DFT results

compound & space group & system & experiment & functional & remark & result \\
\hline
TiMoSi$_{4}$ & F222 & (110) surface plane, 8.2 Å thick film & - & r2SCAN meta-GGA & - & density of electronic states g(E) within roughly 0.2 eV on either side of the Fermi level 0.465 states/eV per atom \\
VWCN & R3m & (11-20) surface plane, 9.1 Å thick film & - & DFT (PBEsol) & doubtful: it includes the strain energy of another functional's geometry & surface energy per unit area 2.54 J m-2 \\
Cs$_{4}$CdPb$_{3}$Br$_{12}$ & Im-3m & - & - & DFT (PBEsol) & doubtful: the cell and its end members may not have kept one structure & mixing enthalpy with respect to Pm-3m CsPbBr$_{3}$ and Pm-3m CsCdBr$_{3}$ 4.058 meV atom⁻¹ \\
Cd$_{2}$MgZnS$_{3}$Te & Pm & Tl dopant on a Cd site (Tl$_\text{Cd}$) (next to 3 S and 1 Te), substituted fraction x = 1/8 & - & MACE-MPA-0 (machine-learned potential) & - & substitution energy 1.23 eV \\
Mg$_{2}$ZnO$_{3}$ & P-3m1 & (10-10) surface plane, 5.2 Å thick film & - & HSE06@PBE & - & E$_{vac}$ − E$_{CBM}$ 4.06 eV \\
TiCuAl$_{4}$ & P4/nmm & vanadium dopant on a Ti site, substituted fraction x = 1/4 & - & MACE-MPA-0 (machine-learned potential) & - & substitution energy 0.54 eV \\
In$_{5}$GaN$_{6}$ & P31m & Sn dopant on an In site (Sn$_\text{In}$) (site 2 of 2), substituted fraction x = 1/15 & - & r2SCAN meta-GGA & - & substitution energy 0.67 eV \\
sodalite-type tetracalcium trialuminate & - & - & - & PBE0@PBE & - & computed energy band gap 6.38 eV \\
Sn$_{3}$PbO$_{4}$ & - & neutral vacancy on the Sn sublattice (V$_\text{Sn}$) (site 2 of 2) in a sheet, vs. pure elements, 32 atoms/cell & - & DFT (PBEsol) & - & defect formation enthalpy ΔH$_{f}$ 2.80 eV \\
Sn$_{2}$SiGeO$_{8}$ & Immm & - & - & DFT (PBE) & doubtful: the cell and its end members may not have kept one structure & mixing enthalpy with respect to Immm SnGeO$_{4}$ and Immm SnSiO$_{4}$ -8.532 meV atom⁻¹ \\
ZrMoTe$_{8}$ & P422 & - & - & PET-OMAD-S (machine-learned potential) & - & second-order elastic constant C$_{44}$ 5.27 GPa \\
HfTa4C5 & C2/m & (100) surface, 18.3 Å film & - & DFT (PBEsol) & - & average nearest-neighbor distance 2.158 Å; film thickness measured between the outermost atomic centers 17.09 Å; shortest interatomic distance d$_{min}$ 2.007 Å \\
Li$_{3}$In & I4/mmm & neutral vacancy on the In sublattice (V$_\text{In}$), supercell of 32 atoms & - & r2SCAN meta-GGA & - & density of electronic states g(E) within roughly 0.4 eV on either side of the Fermi level 0.356 states/eV per atom \\
HfZr$_{3}$O$_{8}$ & P-4m2 & Y dopant on a Zr site (Y$_\text{Zr}$) (site 2 of 2), substituted fraction x = 1/12 & - & PET-OMat-S (machine-learned potential) & - & substitution energy 1.21 eV \\
alpha-quartz silica & P3$_{2}$21 & Ga dopant on a Si site (Ga$_\text{Si}$), doped with 11.1% gallium & - & DFT (PBEsol) & - & a-axis lattice constant 5.052 Å; lattice constant c 5.480 Å; average of the 4 shortest interatomic distances from the doping site 1.812 Å; ΔV$_{atom}$/V$_{atom}$ 3.198 % \\
scheelite zirconium germanate & - & (001) surface plane, 7.9 Å thick film & - & DFT-LDA & doubtful: it includes the strain energy of another functional's geometry & surface energy per unit area 1.59 J m-2 \\
Hf3ZrS6Se2 & Cm & As substituting for S (site 5 of 6), 1 in 12 & - & PBE+D3(BJ) & - & a-axis lattice constant 24.24 Å; cell length b 3.638 Å; lattice constant c 6.258 Å; average of the 3 shortest interatomic distances from the doping site 2.699 Å; ΔV$_{atom}$/V$_{atom}$ -0.495 % \\
MgHg$_{2}$STe$_{2}$ & P3m1 & (11-20) surface plane, 4.5 Å thick film & - & r2SCAN meta-GGA & - & computed energy band gap 2.03 eV \\
NbTe4 & P4/mcc & - & volume = 27.67 Å³/atom (diffraction) & PET-OMat-S (machine-learned potential) & - & mean atomic volume 30.0 Å3/atom \\
indium monotelluride & P6$_{3}$/mmc & - & InTe (I4/mcm): formation enthalpy = -17.2 kcal/mol (298 K) & DFT (PBE) & - & ΔE$_{f}$ -0.28 eV/atom \\
TaSnS$_{2}$Se$_{2}$ & Pm & - & - & vdW-DF2 & - & density of electronic states g(E) within roughly 0.4 eV on either side of the Fermi level 0.337 states/eV per atom \\
lead metasilicate & Pm-3m & - & PbSiO3 (P2/c): formation enthalpy = -274.97 kcal/mol, or -2.3848 eV/atom (298 K, crystalline) & PBE+D3 & - & ΔE$_{f}$ -1.96 eV/atom \\
Si$_{3}$C & P3m1 & (11-20) surface plane, 5.1 Å thick film & - & r2SCAN meta-GGA & - & average nearest-neighbor distance 1.961 Å; film thickness measured between the outermost atomic centers 4.311 Å; shortest interatomic distance d$_{min}$ 1.785 Å \\
Pd$_{3}$Pt$_{2}$NiSi$_{3}$ & Pm & - & - & DFT (PBEsol) & - & mean atomic volume 13.6 Å3/atom \\
Ti$_{2}$CuAl & P4/mmm & - & - & PET-MAD-S 1.6 (machine-learned potential) & - & ΔE$_{f}$ -0.25 eV/atom \\
chromium trioxide & Ama2 & - & optical gap = 2.0 eV & HSE06 hybrid DFT & - & computed largest spacing between adjacent energy levels near the Fermi level 3.413 eV; computed highest occupied to lowest unoccupied eigenvalue gap 3.413 eV \\
theta-tantalum nitride & - & (11-20) surface plane, 8.8 Å thick film & TaN (phase not stated): work function = 4.3 eV (film, approximate, gate metal) & DFT (PBE) & - & work function φ 4.43 eV \\
TiIrSi2 & P21/m & (001) surface, 6.0 Å film & - & WC & - & work function φ 4.92 eV \\
VPBr & P6$_{3}$mc & - & - & PBE+D3(BJ) & - & ΔE$_{f}$ -0.43 eV/atom \\
Ga$_{4}$AlN$_{3}$P$_{2}$ & R3m & (11-20) surface plane, 5.1 Å thick film & - & r2SCAN meta-GGA & - & computed energy band gap 1.20 eV \\
silicon carbide & P-6m2 & 2D sheet, 2-layer stack & SiC (6H, P63mc): electron affinity = 3.3 eV & DFT-LDA & doubtful & E$_{vac}$ − E$_{CBM}$ 3.55 eV \\
Ba$_{3}$Sr & Fm-3m & (110) surface plane, 13.7 Å thick film & - & rSCAN & doubtful: it includes the strain energy of another functional's geometry & surface energy per unit area 0.34 J m-2 \\